Computed values

Formula; Symmetry; Case; Theory; Theoretical band gap [eV]; experimental value
S4 Sn1 Ti1; P3m1; -; HSE06; 1.13; -
rock-salt PbSe; -; -; rev-vdW-DF2; 0.34; band gap 0.27 eV (halite)
Cd2ZnS2Se; Imm2; +2% uniaxial strain along [100]; GLLB-SC; 2.26; -
RuPtCu2Al8; C222; -1.5% biaxial strain in the (001) plane; LDA; 0.00; -
VCo3N; Pm-3m; +1.5% biaxial strain in the (001) plane, other dimensions held; RPBE; 0.00; -
Br2 K1 P1 Zr1; P-6m2; -; HSEsol; 0.79; -
ZrSiO4; F-43m; -; HSE06; 6.39; ZrSiO4 (body-centred tetragonal, I41/amd): band gap 6.5 eV (approximate experimental value)
chalcopyrite ZnGeAs2; -; -; HSE06; 1.05; band gap 1.15 eV (chalcopyrite, at Γ)
As2 Ga2 In1 Sb1; P3m1; (10-10)-plane biaxial strain: -1%; LDA; 0.00; -
Ga3B3N4P2; P3m1; at 1.5 GPa; LDA; 0.00; -
Si11 Sn1; C222; -; WC; 0.00; -
B1 RbH; -; -; HSE03; 3.63; optical gap 4.91 eV (at an unstated temperature, by optical transmission)